Simulation summary

When CaAuAs (P-6m2) (+1.5% uniaxial strain along [1-100]) is calculated with MN12-SX, the mean density of states in a window of roughly ±0.2 eV centred on EF is 0.159 states/eV per atom and the average band velocity magnitude at EF is 4.662 10⁵ m/s.
Experiment gives unstrained FeAu3 (alloy, Fm-3m) an ordered moment of 3 μB (for Fe, SQUID magnetometry). When FeAu3 (Pmmn) (on the lattice of TaAu3) is calculated with hybrid DFT (HSE06), the mean density of states in a window of roughly ±0.2 eV centred on EF is 0.252 states/eV per atom, the degree of spin polarisation around EF is -20.04 % and the highest spin moment of any atom is 3.634 Bohr magnetons.
When PtCu2Zn3 (P4/mmm, tetragonal) is calculated with DFT (r2SCAN), the mean density of states in a window of roughly ±0.2 eV centred on EF is 0.265 states/eV per atom.
When Ti2CoAl3 (R-3m) (on the lattice of Ti2AgAl3) is calculated with PBEsol+SOC, the mean density of states in a window of roughly ±0.2 eV centred on EF is 1.178 states/eV per atom.
We ran DFT (PBEsol) on Nb2PtPd (P4/mmm) and found that its mean density of states in a window of roughly ±0.2 eV centred on EF is 0.684 states/eV per atom, its polycrystalline shear modulus in the Voigt-Reuss-Hill approximation is 106.0 GPa, its VRH-averaged elastic modulus E is 276.5 GPa, its C11 is 301.6 GPa, its C12 is 220.3 GPa and its C13 is 169.1 GPa.
We ran BLYP on LaRuGe (P4/nmm, tetragonal) and found that its mean density of states in a window of roughly ±0.2 eV centred on EF is 0.860 states/eV per atom.
We ran r2SCAN+SOC on HfGa2Al (I4/mmm, tetragonal) and found that its mean density of states in a window of roughly ±0.2 eV centred on EF is 0.265 states/eV per atom and its average band velocity magnitude at EF is 7.633 10⁵ m/s.
When Hf3S2Se2Te2 (P3m1) (-2.25% biaxial strain in the (0001) plane) is calculated with TM, the mean density of states in a window of roughly ±0.2 eV centred on EF is 0.237 states/eV per atom.
When DyCuP2 (I-4m2, tetragonal) is calculated with PBEsol+SOC, the mean density of states in a window of roughly ±0.2 eV centred on EF is 1.561 states/eV per atom, the highest spin moment of any atom is 4.503 Bohr magnetons and the highest atom-resolved orbital moment mL in absolute value is 2.901 Bohr magnetons.
We ran r2SCAN+SOC on Ti5W3 (P4/mmm, tetragonal) and found that its mean density of states in a window of roughly ±0.2 eV centred on EF is 1.508 states/eV per atom.
When Sr2Y (R-3m, rhombohedral) (same cell size and shape as Sr2Ca) is calculated with r2SCAN+SOC, the mean density of states in a window of roughly ±0.2 eV centred on EF is 2.308 states/eV per atom and the average band velocity magnitude at EF is 1.727 10⁵ m/s.
We ran hybrid DFT (HSE06) on MoPt (Pmma) (+1% uniaxial strain along [001], other dimensions held) and found that its mean density of states in a window of roughly ±0.2 eV centred on EF is 0.395 states/eV per atom, its average band velocity magnitude at EF is 5.891 10⁵ m/s, its ΔE vs. the undeformed cell is 2.412 meV/atom and its uniaxial tensile stress (negative in compression) is 5.146 GPa.